{"formula": "Ti3NbCu2", "sg": "P4/mmm, No. 123", "xc": "PET-MAD-S 1.6 (machine-learned potential)", "volume [Å^3/atom]": 15.3}
{"formula": "LaMn2Al5", "sg": "I4/mmm, No. 139", "xc": "PBEsol", "volume [Å^3/atom]": 16.9}
{"formula": "Fe3Pt4Cu", "sg": "P4/mmm", "xc": "HSE06", "volume [Å^3/atom]": 14.0}
{"formula": "In4NP2As", "sg": "P3m1, No. 156", "xc": "r²SCAN", "volume [Å^3/atom]": 23.7}
{"formula": "Cu3Pt9Al4", "sg": "Amm2, No. 38", "xc": "SevenNet-l3i5 (machine-learned potential)", "volume [Å^3/atom]": 14.5}
{"formula": "CaPt6B2", "sg": "P6/mmm", "case": "at 1.5 GPa", "xc": "PBEsol", "volume [Å^3/atom]": 16.0}
{"formula": "ZnWO4", "sg": "I41/a", "xc": "HSE06", "volume [Å^3/atom]": 11.5, "experiment": "ZnWO4 (P2/c): volume = 11.03 Å³/atom (diffraction)"}
{"formula": "AuAl2S3I", "sg": "Cm, No. 8", "xc": "PBEsol", "volume [Å^3/atom]": 23.4}
{"formula": "LaNiO6Br", "sg": "P312, No. 149", "xc": "BLYP", "remark": "not the ground state; doubtful", "volume [Å^3/atom]": 14.0}
{"formula": "TiAg", "sg": "Fd-3m", "xc": "EAM (force field)", "volume [Å^3/atom]": 17.7, "experiment": "TiAg (P4/mmm): volume = 17.17 Å³/atom (diffraction)"}
{"formula": "CuAg3Zn2Si2S8", "sg": "P1", "case": "+2% uniaxial strain along [010]", "xc": "PBEsol", "volume [Å^3/atom]": 19.6}
{"formula": "ordered Al0.2Sc0.8N", "sg": "R-3m, No. 166", "xc": "r²SCAN", "volume [Å^3/atom]": 10.8}
{"formula": "potassium monoxide", "sg": "R-3m, No. 166", "xc": "rev-vdW-DF2", "volume [Å^3/atom]": 24.6, "experiment": "K2O (Fm-3m): volume = 22.22 Å³/atom (diffraction)"}
{"formula": "CaAg6Ge2", "sg": "P4/mmm, No. 123", "case": "-1% biaxial strain in the (001) plane", "xc": "PET-OMat-S (machine-learned potential)", "volume [Å^3/atom]": 19.6}
{"formula": "CuBGeS4", "sg": "I-4, No. 82", "xc": "PET-MAD-S 1.6 (machine-learned potential)", "volume [Å^3/atom]": 18.0}
{"formula": "CuGa2AlO5", "sg": "P3m1, No. 156", "xc": "r2SCAN+rVV10", "volume [Å^3/atom]": 10.3}